Computed values

- AuKSe2 [P4/mbm]: GGA-PBE volume 29 Å³/atom [expt.: volume 27.16 Å³/atom (diffraction)]
- CoFe2 [I4/mcm]: GGA-PBE formation energy 0.2 eV/atom
- InBr3 (indium tribromide) [P6_3/mmc]: HSE06+D3 volume 34 Å³/atom [expt.: InBr3 (C2/m): volume 30.33 Å³/atom (diffraction)]
- GeLi8Mg [P4/n]: GGA-PBE formation energy -0.1 eV/atom
- MnO2 (manganese(IV) oxide) [C2/m]: r2SCAN+U formation energy -1.8 eV/atom [expt.: MnO2 (pyrolusite, P42/mnm): formation enthalpy -520 kJ/mol (298 K)]
- AlBMg3N4 [P2/m]: HSE calculated band gap 3.7 eV
- GeH2MgO4 [Fdd2]: r2SCAN+rVV10 bulk modulus 169 GPa
- ordered Rb0.5K1.5PtTe2 [Pmm2]: r2SCAN+rVV10 density 5.65 g/cm³, energy above competing phases 2 meV/atom, cohesive energy 3.52 eV/atom
- V4FePd5 [P4/m]: r²SCAN formation energy -0.2 eV/atom
- Cu4InU [F-43m]: GGA-PBE magnetic moment 0.0 μB/atom
- IrLuSn [F-43m]: r²SCAN density 11.87 g/cm³, energy above competing phases 120 meV/atom, cohesive energy 5.67 eV/atom, states at Fermi level 1.14 per eV per atom
- ordered In0.2Al0.8P [R3m]: HSE calculated least direct gap 2.81 eV
- ReTi4 [I4/m]: GGA-PBE volume 17 Å³/atom
- Br4LaTl [R-3m]: r²SCAN density 5.14 g/cm³, energy above competing phases 61 meV/atom, cohesive energy 3.71 eV/atom
- BCa2Rh3 [R-3m]: r²SCAN formation energy -0.3 eV/atom
- AsBr5Mn4 [C2]: r2SCAN+U+rVV10 magnetic moment 0.0 μB/atom
- Br6Cs2GeNi [P-6m2]: r²SCAN volume 33 Å³/atom
- Br4GaHg3 [P-1]: r2SCAN+rVV10 formation energy -0.6 eV/atom
- CsSbSr [P4/nmm]: r²SCAN density 3.91 g/cm³, energy above competing phases -69 meV/atom, cohesive energy 2.68 eV/atom
- A15 AsV3: r²SCAN density 7.27 g/cm³, energy above competing phases -96 meV/atom, cohesive energy 4.75 eV/atom, states at Fermi level 0.40 per eV per atom
- anti-CdI2-type dititanium monoxide: GGA-PBEsol formation energy -1.9 eV/atom
- CrMnSb [P4_2/mmc]: r²SCAN volume 22 Å³/atom
- NiGaVO5 [C2/c]: r2SCAN+U magnetic moment 0.0 μB/atom
- As2Cd2Ra [I4/mmm]: HSE06 with spin-orbit coupling calculated band gap 0.6 eV